Compound; Symmetry; Case; Functional; Remark; Result; lab value
orthorhombic H4Mg10O18Si3; Pnn2, orthorhombic; -; vdW-DF2; -; mean atomic volume 9.4 Å³ per atom; volume 8.94 Å³/atom (diffraction)
wurtzite-stannite CdGeLi2S4; -; -; r2SCAN; -; theoretical band-gap energy 2.81 eV; optical gap 3.1 eV (at an unstated temperature, by diffuse reflectance)
calcite CaCO3; R-3c; -; rVV10; -; theoretical band-gap energy 4.95 eV; -
cubic Fe4LaSb12; Im-3, cubic; -; rev-vdW-DF2; -; mean atomic volume 22.5 Å³ per atom; -
tetragonal ruthenium(IV) oxide; P4_2/mnm, tetragonal; -; r2SCAN+rVV10; -; mean atomic volume 10.4 Å³ per atom; volume 10.45 Å³/atom (diffraction)
Sb2O5; C2/c; -; PBE0; -; mean atomic volume 11.5 Å³ per atom; volume 11.37 Å³/atom (diffraction)
ZnCr2O4; Fd-3m; -; LDA; in its own antiferromagnetic order; magnetic moment 0.00 μB/atom; -
honeycomb sodium iridate; -; -; LDA; -; formation energy -1.46 eV atom⁻¹; -
orthorhombic GaKSe4Sn; I222, orthorhombic; -; r2SCAN; -; "length of lattice vector a 6.465 Å; lattice parameter b 8.318 Å; c-axis length 8.302 Å"; -
CrB-type NiPr; -; -; rVV10; -; formation energy -0.31 eV atom⁻¹; formation enthalpy -56.2 kJ/mol (298 K, high temperature calorimetry)
ZB indium(III) phosphide; -; -; revPBE; -; "isotropic shear modulus 30.7 GPa; E_iso 77.9 GPa; Poisson coefficient ν in the isotropic approximation 0.267; second-order elastic constant C11 82.8 GPa; second-order elastic constant C12 42.0 GPa; second-order elastic constant C13 42.0 GPa"; shear modulus 33 GPa, Young's modulus 86 GPa, Poisson's ratio 0.36, C11 101 GPa, C12 57.6 GPa (cubic ZnS structure)
monoclinic double perovskite NbO6Sr2Yb; -; -; r2SCAN+rVV10; -; spin magnetic moment of Yb 0.94 μ_B; -
cryolite (sodium aluminum fluoride); -; -; PET-OMATPES (a learned potential that was trained on r2SCAN), at its own relaxed structure and not DFT's; -; mean atomic volume 11.4 Å³ per atom; volume 11.74 Å³/atom (diffraction)
rock-salt potassium iodide; -; -; PET-OMat, harmonic, on a structure that the potential relaxed and DFT didn't; without LO-TO splitting; top zone-centre optical mode 87 1/cm; KI (Fm-3m): highest zone-centre phonon 101 cm⁻¹ (film, far-infrared transmission)
ilmenite cobalt(II) titanate; -; -; PBEsol; -; "length of lattice vector a 4.986 Å; c-axis length 13.818 Å"; a = 5.064, c = 13.908 Å (ilmenite, 150 K, neutron powder diffraction)
tetragonal GdRh2Si2; I4/mmm, tetragonal; -; AM05; -; "length of lattice vector a 4.015 Å; c-axis length 9.970 Å"; a = 4.042, c = 9.986 Å (ThCr2Si2-type tetragonal, powder X-ray diffraction)
orthorhombic magnesium tetraboride; Pnma, orthorhombic; -; SCAN; -; formation energy -0.16 eV atom⁻¹; formation enthalpy -25.1 kcal/mol (298 K, high-temperature equilibrium)
orthorhombic Bi2Pb3S6; Cmcm, orthorhombic; -; HSE06+D3; -; mean atomic volume 24.8 Å³ per atom; volume 25.89 Å³/atom (diffraction)
cubic HoRh2; Fd-3m, cubic; -; r2SCAN; -; length of lattice vector a 7.464 Å; a = 7.426 Å (C15 Cu2Mg type)
spinel nickel chromite; Fd-3m, cubic; -; optB88-vdW; -; mean atomic volume 10.2 Å³ per atom; volume 10.24 Å³/atom (302 K, diffraction)
orthorhombic calcium gallate; Pna2_1, orthorhombic; -; revPBE+D3; -; formation energy -2.22 eV atom⁻¹; -
monoclinic gadolinium calcium oxyborate; Cm, monoclinic; -; HSEsol; -; formation energy -3.15 eV atom⁻¹; -
mullite-type BiMn2O5; -; -; r2SCAN+rVV10; -; "length of lattice vector a 7.476 Å; lattice parameter b 8.542 Å; c-axis length 5.719 Å"; a = 7.54, b = 8.534, c = 5.766 Å (diffraction, on the paper's own axes)
chalcopyrite-type ZGP; -; -; optB88-vdW; -; "second-order elastic constant C33 118 GPa; second-order elastic constant C44 62.8 GPa; second-order elastic constant C66 61.6 GPa"; -
ZrSiO4; I41/amd; -; r2SCAN+D3; -; formation energy -3.46 eV atom⁻¹; formation enthalpy -2033.4 kJ/mol, or -3.5125 eV/atom (zircon)
Fe2P; P-62m; -; PBE; -; K_0 219 GPa; bulk modulus 165 GPa (powder)
monoclinic ClO8Pb2Se2V; P2_1, monoclinic; r2SCAN-optimized structure; CAM-B3LYP; -; theoretical direct gap E_g^dir 5.55 eV; -
Heusler InPd2Zr; -; -; r2SCAN; -; length of lattice vector a 6.581 Å; a = 6.536 Å (L2_1 Heusler, polycrystal, powder XRD)
monoclinic GeIn2Na2S6; Cc, monoclinic; -; PBE; -; formation energy -0.76 eV atom⁻¹; -
tetragonal Ga3Rh; P4_2/mnm, tetragonal; -; PET-OMATPES (a learned potential that was trained on r2SCAN), at its own relaxed structure and not DFT's; -; mean atomic volume 17.3 Å³ per atom; Ga3Rh (Cmc21): volume 15.56 Å³/atom (diffraction)
double perovskite barium nickel tungstate; -; -; BLYP; -; spin magnetic moment of Ni 1.56 μ_B; ordered moment 2.3 μB (perovskite, for Ni, neutron diffraction)
orthorhombic CuRbS3Zr; Cmcm, orthorhombic; -; rVV10; -; mean atomic volume 22.8 Å³ per atom; -